Calculated properties

When MoCo2Al [Fm-3m] (+3% uniaxial strain along [001]) is calculated with DFT-LDA, the calculated density is 8.380 g/cm³, the mean NN distance is 2.494 Å, the min. Al–1NN distance is 2.494 Å, the longest Al bond length in the first coordination shell is 2.494 Å and the average transverse strain is -1.597 %.
Measurements on AlTaO4 (alumotantite, Pbcn) find a density of 7.47 g/cm³. When AlTaO4 [P-1] (P-1 order with 53% unlike pairs) is calculated with DFT (PBE), the calculated density is 6.182 g/cm³, the mean NN distance is 1.861 Å, the cell parameter a is 6.510 Å, the cell parameter along the b axis is 7.466 Å and the length of lattice vector c is 7.565 Å.
In experiments on CoSe (phase not stated) at ambient pressure, the density is 7.65 g/cm³ (hexagonal). When CoSe [P63mc, #186] (at 3 GPa) is calculated with DFT (PBEsol), the calculated density is 7.250 g/cm³, the mean NN distance is 2.219 Å and the shortest Co–X distance (X any atom) is 2.219 Å.
When KCuO (I4/mmm) is measured, a = 9.35, c = 5.44 Å (diffraction). When KCuO (KAgO type, I-4m2) is measured, the density is 3.32 g/cm³ (X-ray density). When KCuO [I4/mmm] is calculated with DFT (PBEsol), the calculated density is 3.443 g/cm³, the mean NN distance is 2.101 Å, the cell parameter a is 9.168 Å, the length of lattice vector c is 5.446 Å and the K-site bond length averaged over the 4 nearest neighbours is 2.702 Å.